First-principles data

At the DFT (r2SCAN) level, ordered Sr0.5Ca0.5N2 (space group I41/amd) shows a formation energy of -0.63 eV atom⁻¹. At the r2SCAN+U level, Ti4O6NF (space group Cm) shows a formation energy of -3.05 eV atom⁻¹. At the hybrid DFT (HSE06) level, LiSi2P3 (space group Cmc21) shows a formation energy of -0.36 eV atom⁻¹. According to DFT (r2SCAN), AlGe2P (space group Pmm2) has a formation energy of -0.34 eV atom⁻¹. At the DFT (r2SCAN) level, K2NiF6 (potassium hexafluoronickelate(IV)) (space group R-3m) shows a formation energy of -2.49 eV atom⁻¹. Experimentally, K2NiF6 (Fm-3m) has a formation enthalpy of -1963 kJ/mol (at 298 K, by solution calorimetry). At the DFT (PBEsol) level, Pt2Si (diplatinum silicide) (space group Fm-3m) shows a formation energy of -0.74 eV atom⁻¹. Experiment gives Pt2Si (I4/mmm) a formation enthalpy of -190 kJ/mol (298.15 K, calorimetry). At the r2SCAN+D4 level, α-V2O5 (space group Pmmn) shows a formation energy of -2.50 eV atom⁻¹. In experiments on it, the formation enthalpy is -373 kcal/mol, or -2.31 eV/atom (298 K). According to r2SCAN+U, K2Ti4O9 (space group C2/c) has a formation energy of -3.08 eV atom⁻¹.